Computed values

Crystal & Space group & Case & Method & Remark & Result & experimental value \\
\hline
Al4Ni2HfY & Amm2 & - & r2SCAN+rVV10 & - & volume 16.2 Å³ per atom & - \\
Mg9Ca2Ba & R-3m & Ti dopant on a Ca site, 25% Ti doping & DFT (PBEsol) & - & unit-cell edge length a 6.168 Å; c-axis lattice parameter 29.54 Å; ⟨d⟩ from the doped site to its 16 NNs 3.588 Å; ΔV/V (per-atom volumes) -3.506 % & - \\
PtLa2N2 & I4/mmm & - & r2SCAN+rVV10+SOC & - & formation energy per atom -1.47 eV/atom & - \\
Ga4N3P & I-42m & C dopant on a N site (site 2 of 2), 16.7% C doping & r2SCAN meta-GGA & - & unit-cell edge length a 4.722 Å; c-axis lattice parameter 9.649 Å; ⟨d⟩ from the doped site to its 4 NNs 2.001 Å; ΔV/V (per-atom volumes) 0.822 % & - \\
Cu2La2O5 & Pbam & vanadium dopant on a La site, 1-in-8 replacement & r2SCAN meta-GGA & doubtful: the result may have an error that comes from the set-up or the analysis & ⟨d⟩ from the doped site to its 10 NNs 2.453 Å & - \\
LiLa2O3H & Immm & (010) surface, 7.5 Å film & HSE06 hybrid DFT & - & E_surf 0.91 J/m2 & - \\
Ni2Cu4Pt & P-1 & - & DFT (PBEsol) & - & electronic density of states near the Fermi level (within about 0.4 eV) 0.896 states/eV per atom; mixing enthalpy with respect to R-3 PtNi6 and R-3 PtCu6 14.33 meV atom⁻¹ & - \\
GeSe2 & I-42d & Pt dopant on a Ge site, 1-in-16 replacement & B1WC & - & calculated widest band gap in the vicinity of the Fermi level 1.051 eV; calculated highest occupied to lowest unoccupied eigenvalue gap 1.051 eV; net spin magnetic moment per cell 2 Bohr magnetons; highest spin magnetic moment among all atomic sites 0.498 Bohr magnetons & undoped GeSe2 (P21/c): band gap = 2.74 eV (at an unstated temperature) \\
Sn2MnBa3O9 & P-3m1 & - & DD-r2SCANH & - & calculated widest band gap in the vicinity of the Fermi level 2.117 eV; calculated highest occupied to lowest unoccupied eigenvalue gap 2.117 eV; highest spin magnetic moment among all atomic sites 2.936 Bohr magnetons & - \\
Dion–Jacobson layered perovskite Nb2BiCsO7 & - & - & HSE06 hybrid DFT & - & calculated widest band gap in the vicinity of the Fermi level 4.018 eV; calculated highest occupied to lowest unoccupied eigenvalue gap 4.018 eV & - \\
Ga3IrLa & I4mm & (1 0 0) slab, d_slab = 4.3 Å & BLYP & - & work function φ 3.14 eV & - \\
AuPd8Fe2 & C2/m & (0 0 1) slab, d_slab = 11.8 Å & HSE12 & - & work function φ 4.58 eV & - \\